1. AlB2-type zirconium boride: PBEsol (remark: without LO-TO splitting) highest-frequency Γ mode without LO–TO splitting 793 1/cm
2. YClBr2 in C2/m: rVV10 (remark: without LO-TO splitting) highest-frequency Γ mode without LO–TO splitting 253 1/cm
3. SrMg2P2 in I4/mmm: HSE06 (remark: without LO-TO splitting) highest-frequency Γ mode without LO–TO splitting 363 1/cm
4. ScTiMo4 in F-43m: PET-MAD-S 1.6 (machine-learned potential) (remark: without LO-TO splitting) highest-frequency Γ mode without LO–TO splitting 381 1/cm
5. Na2ZnSiS4 in I-4: PET-OMAD-S (machine-learned potential) (remark: without LO-TO splitting) highest-frequency Γ mode without LO–TO splitting 510 1/cm
6. La3InS in Pm-3m: r²SCAN (remark: without LO-TO splitting) highest-frequency Γ mode without LO–TO splitting 353 1/cm
7. TiMnPt2 in I4/mmm: HSE06 (remark: without LO-TO splitting) highest-frequency Γ mode without LO–TO splitting 273 1/cm
8. barium silicide (BaSi2) in P6/mmm, -3% biaxial strain in the (11-20) plane, other dimensions held: HSE06 (remark: without LO-TO splitting) highest-frequency Γ mode without LO–TO splitting 484 1/cm [measured: BaSi2 (orthorhombic, Pnma): highest zone-centre phonon 486 cm⁻¹ (film, Raman microscopy)]
9. Cs2NaAlF6 in Fm-3m: HSE06 (remark: without LO-TO splitting) highest-frequency Γ mode without LO–TO splitting 524 1/cm
10. LaCuO in P4/nmm: SevenNet-0 (machine-learned potential) (remark: without LO-TO splitting) highest-frequency Γ mode without LO–TO splitting 411 1/cm
11. HfSn3S8 in R-3m: PBEsol (remark: without LO-TO splitting) highest-frequency Γ mode without LO–TO splitting 327 1/cm
12. MgCo5 in P-62m, on the lattice of MgRh5: PBEsol (remark: doubtful: a control may not isolate what it is meant to, or may not be quite as described; without LO-TO splitting) highest-frequency Γ mode without LO–TO splitting 321 1/cm
13. MgYRhCu in F-43m: PBEsol (remark: without LO-TO splitting) highest-frequency Γ mode without LO–TO splitting 251 1/cm
14. In2CS in P-4m2: PET-OMAD-S+D3(BJ) (machine-learned potential) (remark: without LO-TO splitting) highest-frequency Γ mode without LO–TO splitting 577 1/cm
15. ZnLa3O in Pm-3m, on the lattice of MgLa3O: PBEsol (remark: without LO-TO splitting) highest-frequency Γ mode without LO–TO splitting 345 1/cm
16. NbWB in Cmcm: HSE06 (remark: without LO-TO splitting) highest-frequency Γ mode without LO–TO splitting 622 1/cm
17. NiCuSb2 in P-3m1, -1% biaxial strain in the (11-20) plane: PBEsol (remark: without LO-TO splitting) highest-frequency Γ mode without LO–TO splitting 253 1/cm
18. Sr2Ru4Ge2AsP in Amm2, -2% biaxial strain in the (100) plane: MACE-MPA-0 (machine-learned potential) (remark: without LO-TO splitting) highest-frequency Γ mode without LO–TO splitting 328 1/cm
19. CaMg2NSb in P4/mmm: PBEsol (remark: without LO-TO splitting) highest-frequency Γ mode without LO–TO splitting 407 1/cm
20. NaCdI3 in C2/m: SevenNet-0+D3(BJ) (machine-learned potential) (remark: without LO-TO splitting) highest-frequency Γ mode without LO–TO splitting 150 1/cm
21. ordered PbS0.5Te0.5 in I-42d: optPBE-vdW (remark: without LO-TO splitting) highest-frequency Γ mode without LO–TO splitting 178 1/cm
22. B3 beryllium selenide: r2SCAN+D3(BJ) (remark: without LO-TO splitting) highest-frequency Γ mode without LO–TO splitting 505 1/cm [measured: BeSe (F-43m): highest zone-centre phonon 501 cm⁻¹ (film, Raman scattering)]
23. CdZnSSe in P3m1, -2.4% biaxial strain in the (0001) plane, other dimensions held: Stillinger-Weber (force field) (remark: without LO-TO splitting) highest-frequency Γ mode without LO–TO splitting 442 1/cm
24. Y3Ru2In in P4/mmm: HSE06 (remark: without LO-TO splitting) highest-frequency Γ mode without LO–TO splitting 220 1/cm
25. Cu2NiPbO4 in P2/m: PBEsol (remark: not the ground state; without LO-TO splitting) highest-frequency Γ mode without LO–TO splitting 661 1/cm
26. ordered Sn0.5Ge0.25Si0.25 in C2, +2.4% uniaxial strain along [100]: PET-OMat-S (machine-learned potential) (remark: without LO-TO splitting) highest-frequency Γ mode without LO–TO splitting 399 1/cm
27. CrNi2 in Cmcm, on the lattice of WNi2: SevenNet-0 (machine-learned potential) (remark: without LO-TO splitting) highest-frequency Γ mode without LO–TO splitting 210 1/cm
28. Y4SiGeS2 in I-4m2: PBEsol (remark: without LO-TO splitting) highest-frequency Γ mode without LO–TO splitting 300 1/cm
29. Rb2AuCl in R-3m: PBEsol (remark: without LO-TO splitting) highest-frequency Γ mode without LO–TO splitting 118 1/cm
30. In2TeS4 in C2/m, -0.75% biaxial strain in the (001) plane: MACE-MPA-0+D3(BJ) (machine-learned potential) (remark: without LO-TO splitting) highest-frequency Γ mode without LO–TO splitting 337 1/cm
31. BaCF in C2/m, +1.2% biaxial strain in the (001) plane: PBEsol (remark: without LO-TO splitting) highest-frequency Γ mode without LO–TO splitting 1864 1/cm
32. CrIr3 in Pm-3m, +1.5% biaxial strain in the (110) plane: PBEsol (remark: without LO-TO splitting) highest-frequency Γ mode without LO–TO splitting 189 1/cm